DFT results

[DFT (PBEsol)] Ag2B2STe2Se [C2]: calculated smallest direct gap = 0.909 eV
[DSH] AgZn2I5 [P1], under 4.5 GPa pressure: calculated smallest direct gap = 3.822 eV
[r2SCAN meta-GGA] InAlN2 [P3m1], -1% (11-20) biaxial strain: calculated smallest direct gap = 1.424 eV; vs experimental value: Al0.5In0.5N (alloy, wurtzite, P63mc): optical gap 2.56 eV (film, sputtered on sapphire, degenerate n-type 10^20-10^21 cm-3, Burstein-Moss shifted)
[HSE06 hybrid DFT] TlMgZnBO3Br2 [R3]: calculated smallest direct gap = 5.133 eV
[HSE06+D3(BJ)] InSbSe3 [Cmc21], uniaxial [100] strain of -3%: calculated smallest direct gap = 1.554 eV; vs experimental value: unstrained InSbSe3 (Pnma): band gap 0.92 eV (optical measurement)
[evGW@r2SCAN] BaPtSO6 [P312]: calculated smallest direct gap = 4.952 eV
[AM05] Cu2ZnSiS4 [Pc]: calculated smallest direct gap = 1.732 eV; vs experimental value: Cu2ZnSiS4 (wurtz-stannite, Pmn21): smallest direct gap 3.32 eV (300 K)
[r2SCAN-L] MgLa2HfO6 [R-3]: calculated smallest direct gap = 4.644 eV
[HSE06+D3(BJ)] 3R-WS2 [R3m], [1-100], [11-20] shear strain component = +4.5%: calculated smallest direct gap = 2.315 eV; vs experimental value: unstrained WS2 (3R, R3m): smallest direct gap 2.06 eV (77 K, A exciton transition energy, exciton binding not added)
[HSE06 hybrid DFT] InSb2S [P-1], cell parameters taken from InSb2Se: calculated smallest direct gap = 1.102 eV
[evGW0@r2SCAN] Li2HgSe [Fm-3m]: calculated smallest direct gap = 0.203 eV
[PBEsol0] InAl2As3 [Imm2], at 4 GPa: calculated smallest direct gap = 2.696 eV
[evGW0@PBEsol] In2GaAlP4 [Cm], -1.2% (100) biaxial strain: calculated smallest direct gap = 1.949 eV
[HSE06 hybrid DFT] MgCdSTe [R3m], -1% (0001) biaxial strain: calculated smallest direct gap = 1.520 eV
[HSE06 hybrid DFT] AlIn6GaN8 [P3m1], cell parameters taken from ScIn6GaN8: calculated smallest direct gap = 1.000 eV
[DFT (PBEsol)] Mg3Zn2Se5 [C2/m]: calculated smallest direct gap = 0.547 eV
[HSE06 hybrid DFT] Ga3Al2BN6 [P3m1]: calculated smallest direct gap = 3.895 eV
[HSE06 hybrid DFT] In2Ga4PSb5 [P3m1]: calculated smallest direct gap = 0.225 eV
[HSE06 hybrid DFT] InAlAsP [P2221]: calculated smallest direct gap = 1.817 eV
[HSE06 hybrid DFT] In4Sb3P [Cm], cell parameters taken from In4As3P: calculated smallest direct gap = 0.777 eV
[QSGW] In2GaP3 [P3m1], -1.5% biaxial strain in the (0001) plane: calculated smallest direct gap = 1.790 eV
[GW (G0W0 from r2SCAN)] H2InCl5 [P1]: calculated smallest direct gap = 6.577 eV
[evGW@r2SCAN] monoclinic HfO2 [P21/c], [001], [010] shear strain component = +2.25%: calculated smallest direct gap = 6.520 eV; vs experimental value: unstrained HfO2 (monoclinic, P21/c): smallest direct gap 5.61 eV (powder, 300 K, diffuse reflectance)
[r2SCAN+D3(BJ)] K4STe [R-3m], cell parameters taken from Rb4STe: calculated smallest direct gap = 2.114 eV